First-principles data

CuCoAs (P4/nmm) by DFT-PBEsol → net magnetic moment μ 0.04 μB per atom
Fe9Co2Mn (P4/mmm) by DFT-r2SCAN → atomic volume 11.8 Å^3/atom
Pd7W (I4/mmm), pressure: 4.5 GPa by DFT-r2SCAN → a-axis lattice constant 3.906 angstrom, c-axis lattice parameter 15.38 angstrom, mass per unit volume 13.15 g cm⁻³, mean nearest-neighbour distance 2.708 angstrom, shortest center-to-vertex distance in the Pd coordination polyhedron 2.689 angstrom, largest Pd–ligand distance in the first coordination shell 2.815 angstrom
SnCaN2 (Pmmn) by DFT-r2SCAN → average electron effective mass 0.22 m_e
SrGeH6 (Fm-3m) by rev-vdW-DF2 → incompressibility 26 GPa
ordered Rb0.8Cs0.2H (R-3m) by vdW-DF2 (remark: doubtful: it includes the strain energy of another functional's geometry) → enthalpy of formation -0.32 eV atom⁻¹
ZnHg2CdS4 (P3m1) by AM05 (remark: without LO-TO splitting) → highest optical phonon frequency at Γ 319 1/cm
U2SbN2 (P-3m1) by PBEsol+SOC → net magnetic moment μ 0.45 μB per atom
ZrIn2Cl6 (R-3) by DFT (LDA) → directionally averaged hole effective mass (harmonic mean) 0.866 m_e
Co3Mn (P63/mmc) by GAM → enthalpy of formation 0.06 eV atom⁻¹
Ag2CoNiAl4 (P4mm), on the lattice of Ru2CoNiAl4 by PBEsol+SOC → net magnetic moment μ 0.07 μB per atom
BiInZr4 (Cmmm) by MACE-MPA-0 (machine-learned potential) → Hill shear modulus 29.18 GPa, Young's modulus (Voigt–Reuss–Hill average) 79.54 GPa, Poisson's ratio νH in the Hill approximation 0.363, vL (polycrystal) 4.026 km/s, speed of sound (shear waves, polycrystal) 1.868 km/s, θD from the mean sound velocity 220.9 K
HgCuBrI (P3m1) by DFT-r2SCAN (remark: without LO-TO splitting) → highest optical phonon frequency at Γ 188 1/cm
C4H5NO3 (P212121), pressure: 4 GPa by r2SCAN+D3(BJ) (remark: doubtful) → average electron effective mass 4.62 m_e
Sn2CuAs3 (Cc), +4.5% [100]/[010] shear strain by DFT-PBEsol → energy difference ΔE with respect to the unstrained lattice 4.847 meV atom⁻¹, τ_shear 1.331 GPa
caustic soda (R3m) by DFT-PBEsol → atomic volume 10.0 Å^3/atom; vs expt.: NaOH (P21/m): volume = 10.98 Å³/atom (diffraction)
Sn2Ag4MgSr (R-3m) by DFT-PBEsol → D(E) averaged from about 0.2 eV below to about 0.2 eV above EF 0.293 states/eV per atom
B3Al4As6Sb (Imm2) by DFT-r2SCAN → atomic volume 19.5 Å^3/atom
W3CAs (Cmcm) by DFT-PBEsol → lowest zone-centre optic mode frequency (negative when imaginary) 49.58 1/cm
GaCo4Sc5 (P4/mmm) by TASK → net magnetic moment μ 0.15 μB per atom
Nb2PbO2F8 (P-1) by rev-vdW-DF2 → atomic volume 18.3 Å^3/atom
CdGeTe (P3m1) by DFT (LDA) → theoretical band gap Eg 0.00 eV
Co4Fe3Ge2 (P-3m1) by HISS → net magnetic moment μ 1.73 μB per atom
Li2Ba2STeF2 (P4mm) by DFT-HSE06 → enthalpy of formation -2.56 eV atom⁻¹